We ran r²SCAN on orthorhombic O3 W1 (No. 38) and found that its volume is 14.0 Å³ per atom. In experiments on O3 W1 (P21/c), the volume is 13.24 Å³/atom (diffraction). When tetragonal Bi2 Ni1 Rh1 Y2 (No. 115) is calculated with r²SCAN, the energy of formation is -0.80 eV per atom. When a (100) slab of orthorhombic Se1 Sn1 Sr4 Te1 (No. 24) is calculated with r²SCAN+rVV10 (remark: may be polar), the surface energy is 0.76 J/m². We ran r²SCAN on triclinic Bi1 K3 O1 (No. 1) and found that its volume is 33.6 Å³ per atom. When Y3Bi5O12 (I213) is calculated with r²SCAN+U, the net moment is 0.00 μB per atom. When cubic Ac1 Cl1 S1 (No. 216) is calculated with DD-r²SCANH with spin-orbit coupling, the calculated band gap is 5.50 eV. We ran r²SCAN+rVV10 on AsI3 (R-3) and found that its energy of formation is -0.20 eV per atom. Experiment gives AsI3 (R-3) a formation enthalpy of -58.2 kJ/mol (D0_5, trigonal, 298 K). When rhombohedral In1 O6 Sc1 Sn1 Zn1 (No. 146) is calculated with r²SCAN, the binding energy of a hydrogen-like donor is 24.3 meV, the orbital radius of a hydrogen-like donor is 19.8 Å and the static permittivity that screens a point charge is 14.9. When rhombohedral Fe3 Nb3 Si2 (No. 166) is calculated with r²SCAN, the bulk modulus is 179 GPa. We ran r²SCAN on a (061) slab of orthorhombic Mn1 Si2 Sm1 (No. 63) and found that its work function is 3.87 eV. When Ta2Sb3S4 (P-3m1) is calculated with r²SCAN+D4, the energy of formation is -0.69 eV per atom. When a (010) slab of orthorhombic Au3 Ir1 Zr2 (No. 38) is calculated with r²SCAN, the work function is 4.46 eV.